Computed values

DFT-PBEsol run on MoHfC (space group Fmmm, No. 69) finished: length of lattice vector a = 5.056 Å, b-axis lattice constant = 7.709 Å, length of lattice vector c = 7.829 Å, ρ = 12.47 g/cm³, mean nearest-neighbour (NN) spacing = 2.382 Å
r2SCAN+rVV10 run on hexagonal BN finished: length of lattice vector a = 2.501 Å, ρ = 2.332 g/cm³, mean nearest-neighbour (NN) spacing = 1.444 Å, minimum distance from N to its nearest neighbors = 1.444 Å, longest N–X distance (X = first-shell neighbor) = 1.444 Å [observed: a = 2.504, c = 6.661 Å (hexagonal (layered)), density = 2.29 g/cm³ (hexagonal)]
r2SCAN+D3(BJ) run on TiF (space group R-3m), at 6 GPa finished: length of lattice vector a = 2.909 Å, length of lattice vector c = 19.69 Å, ρ = 4.617 g/cm³, mean nearest-neighbour (NN) spacing = 2.072 Å, minimum distance from F to its nearest neighbors = 2.072 Å, longest F–X distance (X = first-shell neighbor) = 2.072 Å
r2SCAN+D3(BJ) run on YSI (space group R-3m, No. 166) finished: length of lattice vector a = 4.448 Å, length of lattice vector c = 32.83 Å, ρ = 4.391 g/cm³, mean nearest-neighbour (NN) spacing = 2.868 Å [observed: YSI (hexagonal): density = 4.03 g/cm³ (X-ray density)]
DFT-PBEsol run on MoSrF6 (space group C2/m, No. 12), +1.5% (100) biaxial strain finished: length of lattice vector a = 6.663 Å, b-axis lattice constant = 6.667 Å, length of lattice vector c = 5.535 Å, ρ = 4.269 g/cm³, mean nearest-neighbour (NN) spacing = 2.024 Å, minimum distance from F to its nearest neighbors = 1.918 Å
DFT-HSE06 run on Mg2BaSe3 (space group Immm, No. 71) finished: length of lattice vector a = 4.244 Å, b-axis lattice constant = 5.475 Å, length of lattice vector c = 13.63 Å, ρ = 4.434 g/cm³, mean nearest-neighbour (NN) spacing = 2.740 Å, average bond length from Se to its 2 closest atoms = 2.613 Å
DFT-r2SCAN run on Al3MnTiHf2 (space group P6mm, No. 183) (remark: doubtful) finished: length of lattice vector a = 5.221 Å, length of lattice vector c = 5.124 Å, ρ = 7.423 g/cm³, mean nearest-neighbour (NN) spacing = 2.668 Å, average bond length from Hf to its 15 closest atoms = 3.095 Å
DFT-r2SCAN run on Al5As4Sb (space group I-4m2), -0.5% uniaxial strain along [001] finished: length of lattice vector a = 4.095 Å, length of lattice vector c = 28.70 Å, ρ = 3.838 g/cm³, mean nearest-neighbour (NN) spacing = 2.487 Å, minimum distance from Al to its nearest neighbors = 2.472 Å, longest Al–X distance (X = first-shell neighbor) = 2.615 Å
DFT-HSE06 run on ZnCdMgTe3 (space group P2, No. 3) finished: length of lattice vector a = 4.385 Å, b-axis lattice constant = 10.21 Å, length of lattice vector c = 4.396 Å, ρ = 5.569 g/cm³, mean nearest-neighbour (NN) spacing = 2.766 Å, average bond length from Cd to its 4 closest atoms = 2.861 Å
DFT-r2SCAN run on Al2PSb (space group P3m1), -1.5% uniaxial strain along [11-20] finished: length of lattice vector a = 4.100 Å, length of lattice vector c = 6.804 Å, ρ = 3.499 g/cm³, mean nearest-neighbour (NN) spacing = 2.448 Å, minimum distance from P to its nearest neighbors = 2.379 Å, longest P–X distance (X = first-shell neighbor) = 2.467 Å
DFT-HSE06 run on Ba2Ag2Se3 (space group C2/m) finished: length of lattice vector a = 16.42 Å, b-axis lattice constant = 4.425 Å, length of lattice vector c = 13.06 Å, ρ = 6.006 g/cm³, mean nearest-neighbour (NN) spacing = 2.890 Å, angle β between the conventional lattice vectors a and c = 122.1 °
DFT-r2SCAN run on AlCuMg4 (space group I422, No. 97) (remark: doubtful: the k-mesh, or the interpolation on it, may be too coarse) finished: length of lattice vector a = 6.779 Å, length of lattice vector c = 5.038 Å
DFT-r2SCAN run on AlGaB2N4 (space group Amm2, No. 38), +0.8% (001) biaxial strain finished: length of lattice vector a = 2.835 Å, b-axis lattice constant = 5.666 Å, length of lattice vector c = 8.300 Å, ρ = 4.343 g/cm³, mean nearest-neighbour (NN) spacing = 1.702 Å, minimum distance from Al to its nearest neighbors = 1.849 Å
DFT-HSE06 run on Sn2BeMgP2As2 (space group P1, No. 1), +3% (001) biaxial strain finished: length of lattice vector a = 5.869 Å, b-axis lattice constant = 5.875 Å, length of lattice vector c = 6.947 Å, ρ = 4.150 g/cm³, mean nearest-neighbour (NN) spacing = 2.378 Å, minimum distance from Be to its nearest neighbors = 2.229 Å
DFT-r2SCAN run on Ga2InB2As5 (space group R3m, No. 160), pressure: 6 GPa finished: length of lattice vector a = 3.728 Å, length of lattice vector c = 47.01 Å, ρ = 5.727 g/cm³, mean nearest-neighbour (NN) spacing = 2.211 Å, minimum distance from In to its nearest neighbors = 2.479 Å, longest In–X distance (X = first-shell neighbor) = 2.535 Å
DFT-r2SCAN run on Pd4Nb (space group I4/m, No. 87), -1% (001) biaxial strain finished: length of lattice vector a = 6.232 Å, length of lattice vector c = 3.899 Å, ρ = 11.37 g/cm³, mean nearest-neighbour (NN) spacing = 2.759 Å, minimum distance from Nb to its nearest neighbors = 2.762 Å, longest Nb–X distance (X = first-shell neighbor) = 2.790 Å
DFT-r2SCAN run on AlCuPt2 (space group I4/mmm, No. 139) finished: length of lattice vector a = 4.006 Å, length of lattice vector c = 6.858 Å, ρ = 14.51 g/cm³, mean nearest-neighbour (NN) spacing = 2.637 Å
DFT-r2SCAN run on GaPtBa2 (space group R3m, No. 160) finished: length of lattice vector a = 4.517 Å, length of lattice vector c = 26.55 Å, ρ = 5.729 g/cm³, mean nearest-neighbour (NN) spacing = 2.983 Å
DFT-PBEsol run on antifluorite Na2S (space group Fm-3m, No. 225) finished: length of lattice vector a = 6.507 Å, ρ = 1.882 g/cm³, mean nearest-neighbour (NN) spacing = 2.817 Å [observed: a = 6.539 Å (antifluorite), density = 1.856 g/cm³ (293 K)]
DFT-r2SCAN run on LaLuO3 (space group Pnma), -1% uniaxial strain along [100] finished: length of lattice vector a = 5.949 Å, b-axis lattice constant = 8.398 Å, length of lattice vector c = 5.837 Å, ρ = 8.243 g/cm³, mean nearest-neighbour (NN) spacing = 2.237 Å, minimum distance from O to its nearest neighbors = 2.193 Å
DFT-r2SCAN run on half-Heusler ScAuSn (space group F-43m) finished: length of lattice vector a = 6.470 Å, ρ = 8.843 g/cm³, mean nearest-neighbour (NN) spacing = 2.802 Å, minimum distance from Au to its nearest neighbors = 2.802 Å, longest Au–X distance (X = first-shell neighbor) = 2.802 Å [observed: a = 6.419 Å (X-ray diffraction)]
DFT-HSE06 run on SnNiF6 (space group R-3, No. 148), pressure: 10 GPa finished: length of lattice vector a = 4.755 Å, length of lattice vector c = 13.70 Å, ρ = 5.409 g/cm³, mean nearest-neighbour (NN) spacing = 1.953 Å, minimum distance from Sn to its nearest neighbors = 1.952 Å, longest Sn–X distance (X = first-shell neighbor) = 1.952 Å [observed: SnNiF6 (R-3) at ambient pressure: a = 5.152, c = 13.763 Å (diffraction)]
DFT-r2SCAN run on PtCuPS2 (space group Cmc21) finished: length of lattice vector a = 3.684 Å, b-axis lattice constant = 15.70 Å, length of lattice vector c = 5.735 Å, ρ = 7.081 g/cm³, mean nearest-neighbour (NN) spacing = 2.217 Å, average bond length from P to its 4 closest atoms = 2.312 Å
DFT-r2SCAN run on Al6WNbTi4 (space group C2/m, No. 12) finished: length of lattice vector a = 7.901 Å, b-axis lattice constant = 8.195 Å, length of lattice vector c = 6.215 Å, ρ = 5.484 g/cm³, mean nearest-neighbour (NN) spacing = 2.767 Å, angle β between the conventional lattice vectors a and c = 108.5 °
DFT-r2SCAN run on CuF3 (space group R-3c, No. 167) finished: length of lattice vector a = 5.038 Å, length of lattice vector c = 12.93 Å, ρ = 4.226 g/cm³, mean nearest-neighbour (NN) spacing = 1.869 Å, minimum distance from F to its nearest neighbors = 1.869 Å, longest F–X distance (X = first-shell neighbor) = 1.869 Å
DFT-r2SCAN run on Ti2ZrO6 (space group Cm, No. 8), pressure: 2.5 GPa finished: length of lattice vector a = 9.781 Å, b-axis lattice constant = 3.637 Å, length of lattice vector c = 6.596 Å, ρ = 4.578 g/cm³, mean nearest-neighbour (NN) spacing = 1.878 Å, minimum distance from Zr to its nearest neighbors = 2.045 Å [observed: Ti2ZrO6 (srilankite, Pbcn) at ambient pressure: density = 4.77 g/cm³]
DFT-r2SCAN run on Zn3S2Te (space group I-4m2, No. 119), under uniaxial strain of -0.5% in the [001] direction finished: length of lattice vector a = 4.006 Å, length of lattice vector c = 16.66 Å, ρ = 4.816 g/cm³, mean nearest-neighbour (NN) spacing = 2.404 Å, minimum distance from Te to its nearest neighbors = 2.588 Å, longest Te–X distance (X = first-shell neighbor) = 2.588 Å
DFT-r2SCAN run on Y2SSe2 (space group Immm), +1.5% biaxial strain in the (100) plane finished: length of lattice vector a = 3.967 Å, b-axis lattice constant = 5.756 Å, length of lattice vector c = 12.53 Å, ρ = 4.270 g/cm³, mean nearest-neighbour (NN) spacing = 2.803 Å, minimum distance from Y to its nearest neighbors = 2.782 Å
DFT-r2SCAN run on TaYC2 (space group R-3m, No. 166) finished: length of lattice vector a = 3.297 Å, length of lattice vector c = 16.77 Å, ρ = 9.275 g/cm³, mean nearest-neighbour (NN) spacing = 2.311 Å
r2SCAN+rVV10 run on ZrHfS3Te (space group P3m1) finished: length of lattice vector a = 3.724 Å, length of lattice vector c = 12.44 Å, ρ = 5.482 g/cm³, mean nearest-neighbour (NN) spacing = 2.609 Å, minimum distance from Zr to its nearest neighbors = 2.534 Å, longest Zr–X distance (X = first-shell neighbor) = 2.534 Å
DFT-r2SCAN run on wulfenite (PbMoO4) (space group I41/a), at 12 GPa finished: length of lattice vector a = 5.289 Å, length of lattice vector c = 11.34 Å, ρ = 7.685 g/cm³, mean nearest-neighbour (NN) spacing = 1.888 Å, minimum distance from Pb to its nearest neighbors = 2.484 Å, longest Pb–X distance (X = first-shell neighbor) = 2.509 Å [observed: PbMoO4 (tetragonal 4/m, I41/a) at ambient pressure: density = 6.95 g/cm³ (single crystal); PbMoO4 (wulfenite, I41/a) at ambient pressure: a = 5.435, c = 12.11 Å]
DFT-r2SCAN run on Li3MoO3F3 (space group R3), +1% biaxial strain in the (0001) plane finished: length of lattice vector a = 5.091 Å, length of lattice vector c = 13.80 Å, ρ = 3.567 g/cm³, mean nearest-neighbour (NN) spacing = 1.894 Å, minimum distance from F to its nearest neighbors = 1.975 Å, longest F–X distance (X = first-shell neighbor) = 2.132 Å